DFT results

The point defect v(Sc) (q = 0) (site 1 of 2) in Sc2GaAlO6 (space group R3, no. 146) (40 atoms per supercell) was studied in DFT (PBEsol), where its average outward displacement of the defect's nearest neighbors equals 0.176 Å and its maximum host-atom displacement Δr_max equals 0.211 Å.

Within DFT (PBEsol), a (001) slab of Al2Cu (space group P2/m, no. 10) (13.1-Å-thick slab) is found to have a near-Fermi-level density of states (DOS, window half-width ≈ 0.2 eV) of 0.369 states/eV per atom.

A (11-20) slab of Hg (space group P63/mmc, no. 194) (21.1-Å-thick slab) was studied in DFT (PBEsol) (remark: doubtful), where its distance between the top and bottom atomic planes of the slab equals 19.38 Å.

Within LAK, Al substituting for Ge (site 1 of 3) in SnGe3Si2N8 (space group Pm) (16.7% Al) (remark: doubtful: the moment doesn't fit the electron count, so bands are partly filled on this k-mesh) is found to have a net magnetic moment of the simulation cell (spin only) of 0.800 Bohr magnetons and a maximum local spin moment of 0.247 Bohr magnetons.

Within WC, a (111) slab of Mg3Sc (space group Pm-3m, no. 221) (10.3-Å-thick slab) is found to have a near-Fermi-level density of states (DOS, window half-width ≈ 0.2 eV) of 0.962 states/eV per atom.

A (100) slab of Sc2Ni2Sn (space group P4/mbm, no. 127) (3.6-Å-thick slab) was studied in DFT (r2SCAN) (remark: doubtful: it includes the strain energy of another functional's geometry), where its surface formation energy equals 1.5 J m⁻².

cubic BaSnO3 (space group Pm-3m, no. 221) was studied in PBE+D3(BJ), where its shear modulus (VRH average) equals 92.05 GPa, its elastic stiffness constant C44 equals 95.39 GPa, its shear sound speed (polycrystalline) equals 3.666 km s⁻¹ and its θ_D from the mean sound velocity equals 491.2 K. In experiments on BaSnO3 (Pm-3m), the shear modulus is 99.9 GPa (ceramic, 298 K, 95% dense), the transverse speed of sound is 3814 m/s (cubic, ceramic, ultrasonic pulse-echo) and the Debye temperature is 497 K (single crystal, calorimetric, flux-grown, undoped).

A (11-20) slab of InGaBi2 (space group R-3m, no. 166) (4.3-Å-thick slab) was studied in DFT (PBE), where its surface formation energy equals 0.3 J m⁻².

Within DFT (PBEsol), the (110) surface of Heusler FeCo2Ge (space group Fm-3m) (4.0 Å film) (remark: doubtful) is found to have a near-Fermi-level density of states (DOS, window half-width ≈ 0.2 eV) of 0.887 states/eV per atom.

Within DFT (PBEsol), In substituting for Si (site 4 of 8) in GeSi15 (space group Amm2) (1 in 30) is found to have an a-axis length of 7.727 Å, a lattice constant b of 7.735 Å, a lattice parameter c of 11.01 Å, an average distance from the impurity site to the 4 nearest atoms of 2.526 Å and a volume change per atom of 1.724 %.

Within PET-OMat-S (machine-learned potential), the point defect v(Ti) (q = 0) (site 2 of 2) in ZrTi3Si8 (space group Amm2, no. 38) (36-atom supercell, elemental reference states) is found to have a defect formation enthalpy ΔH_f of 3.2 eV.

A (010) slab of gamma-AlH3 (3.7-Å-thick slab) was studied in DFT (LDA), where its ionization potential (IP) equals 6.2 eV.

Within rev-vdW-DF2, a nanosheet of orthorhombic GeS (space group Pnma, no. 62) (1-layer) is found to have an EA of 3.6 eV. In the lab, GeS (Pnma) shows an electron affinity of 4.11 eV (photoemission ionisation energy minus band gap).

Ba3CdGe4Si (space group Cm, no. 8) was studied in PET-MAD-S 1.6 (machine-learned potential), where its mean atomic volume equals 27 A^3/atom.

Sn2SiGe3 (space group Cm, no. 8) was studied in SevenNet-l3i5 (machine-learned potential), where its θ_D from the mean sound velocity equals 234.0 K.

Within DFT (PBE), the (010) surface of Pb2SnS3 (space group P21/m) (4.2 Å film) is found to have an EA of 3.2 eV.